{"formula": "Ge9Si", "sg": "No. 119", "xc": "PBE", "heat of formation [eV atom⁻¹]": 0.01}
{"formula": "Ga2S3", "sg": "Cc", "case": "on the lattice of Ga2Se3", "experiment": "unstrained Ga2S3 (α, monoclinic, Cc): optical gap = 3.44 eV", "xc": "PBE0@PBE", "calculated min. direct gap [eV]": 3.114}
{"formula": "Sr2HfSnO6", "sg": "No. 123", "case": "at 4 GPa", "xc": "HSE06@PBE", "calculated min. direct gap [eV]": 4.786}
{"formula": "AuInSn", "sg": "Amm2", "case": "+2% uniaxial strain along [001], other dimensions held", "xc": "r²SCAN", "mean distance to the closest neighbouring atom [Å]": 2.870, "d_min(Au–first shell) [Å]": 2.856, "longest Au–neighbour distance in the first coordination sphere [Å]": 2.925}
{"formula": "GdAgCl4", "sg": "No. 60", "xc": "PBE+U", "magnetization M [μB/atom]": 1.17}
{"formula": "Ru2PtCuAl2", "sg": "No. 99", "xc": "SevenNet-0 (machine-learned potential)", "remark": "not the ground state", "elastic stiffness c44 [GPa]": 63.15, "VRH Poisson's ratio": 0.421, "polycrystalline longitudinal elastic wave velocity v_l [km/s]": 5.162, "polycrystalline shear wave velocity [km/s]": 1.901, "Debye temperature derived from elastic moduli [K]": 269.3}
{"formula": "Y2ScInN4", "sg": "No. 160", "case": "(0001) biaxial strain, ε = -3.6%", "xc": "LDA", "calculated E_g [eV]": 0.45}
{"formula": "YHF", "sg": "F-43m", "xc": "PBE", "remark": "without LO-TO splitting", "highest-frequency Γ mode without LO–TO splitting [cm⁻¹]": 922}
{"formula": "Ti2PdAu", "sg": "No. 25", "case": "+1.5% [001] uniaxial strain", "xc": "PBEsol", "cell length a [Å]": 2.750, "b-axis lattice constant [Å]": 4.595, "c lattice constant [Å]": 4.975, "ρ [g/cm^3]": 10.54, "mean distance to the closest neighbouring atom [Å]": 2.749, "d_min(Pd–first shell) [Å]": 2.749}
{"formula": "high quartz (SiO2)", "xc": "non-SCC DFTB (tight binding)", "structural energy difference relative to the P41212 form [meV atom⁻¹]": 1.74}
{"formula": "hcp Nb", "sg": "P63/mmc", "xc": "r²SCAN", "remark": "doubtful", "mean Fermi velocity ⟨v_F⟩ [10⁵ m/s]": 4.797}
{"formula": "ZnHgS2", "sg": "No. 115", "case": "uniaxial [100] strain of +1.5%, laterally clamped", "xc": "Stillinger-Weber (force field)", "strain energy [meV atom⁻¹]": 1.931, "uniaxial stress (tension positive) [GPa]": 1.834}
{"formula": "CdS", "sg": "No. 186", "case": "+1.5% equibiaxial strain in (10-10), other strain components zero", "xc": "PBEsol", "remark": "doubtful", "strain energy [meV atom⁻¹]": 3.861}
{"formula": "NbSbBr", "sg": "P-6m2", "case": "-1% biaxial strain in the (0001) plane", "xc": "LDA", "density of states N(E) averaged over approximately E_F ± 0.2 eV [states/eV per atom]": 0.685}
{"formula": "Ga5AlN6", "sg": "No. 8", "xc": "GFN1-xTB (tight binding)", "bulk modulus B_0 [GPa]": 98}
{"formula": "Mg2Si", "sg": "No. 225", "experiment": "bulk modulus = 55 GPa", "xc": "BLYP+D3(BJ)", "bulk modulus B_0 [GPa]": 65}
{"formula": "RbTiSSe", "sg": "Pmm2", "case": "on the lattice of KTiSSe", "xc": "LDA", "magnetization M [μB/atom]": 0.20}
{"formula": "Fe2PtPd3Ni2", "sg": "No. 25", "case": "(001) biaxial strain, ε = +0.8%", "xc": "SevenNet-l3i5 (machine-learned potential)", "strain energy [meV atom⁻¹]": 1.183, "average in-plane stress (tensile positive) [GPa]": 1.693}
{"formula": "WMoS2Se2", "case": "atomically thin sheet, isotropic in-plane strain of +2.25%", "xc": "r²SCAN", "frequency of the lowest Γ-point optical mode (negative values denote imaginary frequencies) [cm⁻¹]": 112.6}
{"formula": "NaCrO2", "sg": "C2/m", "xc": "r2SCANh", "largest atomic spin magnetic moment [μB]": 2.476}
{"formula": "ScAsSe2Te", "case": "atomically thin sheet", "xc": "PBEsol", "frequency of the lowest Γ-point optical mode (negative values denote imaginary frequencies) [cm⁻¹]": 58.61}
{"formula": "Nd2Ir2O7", "sg": "No. 227", "case": "+4.5% equibiaxial strain in (001), other strain components zero", "xc": "PBE", "remark": "doubtful: the average over energy may be far from the value at the Fermi level itself, and can even change the other way", "density of states N(E) averaged over approximately E_F ± 0.4 eV [states/eV per atom]": 0.955, "DOS spin polarization near E_F [%]": 49.20}
{"formula": "InGa4P5", "sg": "I-4m2", "xc": "PBEsol", "ρ [g/cm^3]": 4.315, "mean distance to the closest neighbouring atom [Å]": 2.379, "cell length a [Å]": 3.902, "c lattice constant [Å]": 27.73, "⟨d⟩ from the P site to its 4 NNs [Å]": 2.395}
{"formula": "Zr3Mo2AlN6", "sg": "P3m1", "xc": "PBEsol", "density of states N(E) averaged over approximately E_F ± 0.4 eV [states/eV per atom]": 0.354}
{"formula": "Sn2Si", "sg": "No. 156", "xc": "PBE", "bulk modulus B_0 [GPa]": 47}
{"formula": "LiAg2Al", "sg": "Fm-3m", "experiment": "volume = 15.74 Å³/atom (diffraction)", "xc": "PET-MAD-S 1.6 (machine-learned potential)", "atomic volume [Å3/atom]": 15.6}
{"formula": "HfGeO4", "sg": "No. 115", "case": "at 16 GPa", "xc": "PBE", "ΔV/V_0 [%]": -8.496}
{"formula": "HfSe2", "case": "atomically thin sheet, isotropic in-plane strain of +1%", "xc": "BLYP", "electron affinity [eV]": 5.16}
{"formula": "Sn2Si2SO7", "sg": "No. 8", "xc": "LDA", "remark": "doubtful: it includes the strain energy of another functional's geometry", "heat of formation [eV atom⁻¹]": -2.08}
{"formula": "TiCr3Se6", "sg": "R3", "xc": "PBEsol", "remark": "doubtful: the average over energy may be far from the value at the Fermi level itself, and can even change the other way", "density of states N(E) averaged over approximately E_F ± 0.2 eV [states/eV per atom]": 0.438, "DOS spin polarization near E_F [%]": -70.26}
{"formula": "W3MoO12", "sg": "P4", "case": "-2% biaxial strain in the (001) plane", "xc": "PBE", "cell length a [Å]": 5.185, "ρ [g/cm^3]": 6.306, "mean distance to the closest neighbouring atom [Å]": 1.817, "longest W–neighbour distance in the first coordination sphere [Å]": 1.904}
{"formula": "ScYAl2N4", "sg": "P4/mmm", "xc": "r²SCAN", "remark": "doubtful", "relative permittivity ε_r (electronic contribution, averaged over directions)": 7.542, "directionally averaged long-wavelength refractive index": 2.746}